HSE06 run on Ba3Dy2P4S16 (Pbcn, No. 60) finished: unit-cell edge length a = 19.328 Å, b-axis lattice constant = 10.389 Å, lattice constant c = 12.727 Å; vs experimental value: a = 19.112, b = 10.265, c = 12.602 Å (293 K, diffraction, on the paper's own axes)
GLLB-SC run on calomel (HgCl), structure relaxed with r2SCAN+rVV10 finished: calculated smallest direct gap = 4.21 eV
r2SCAN run on cubic CsPbCl3 (Pm-3m, No. 221) finished: second-order elastic constant C66 = 5.4 GPa
r2SCAN+rVV10 run on cubic spinel CdCr2O4 finished: spin moment per Cr atom = 2.42 Bohr magnetons
RPA run on rhombohedral GaF3, with r2SCAN cell and atomic positions finished: E_coh = 4.04 eV/atom; vs experimental value: cohesive energy 4.35 eV per atom (heats of formation)
revTPSS run on TaFe2 (P63/mmc) finished: spin moment per Ta atom = 0.11 Bohr magnetons, spin moment per Fe atom = 1.57 Bohr magnetons
r2SCAN+D3 run on tetragonal BiOBr finished: unit-cell edge length a = 3.918 Å, lattice constant c = 8.201 Å; vs experimental value: a = 3.916, c = 8.077 Å (PbFCl type)
AM05 run on scheelite-type BaMoO4 (I41/a) finished: bulk elastic modulus = 58 GPa; vs experimental value: bulk modulus 56 GPa (scheelite, high-pressure synchrotron powder X-ray diffraction)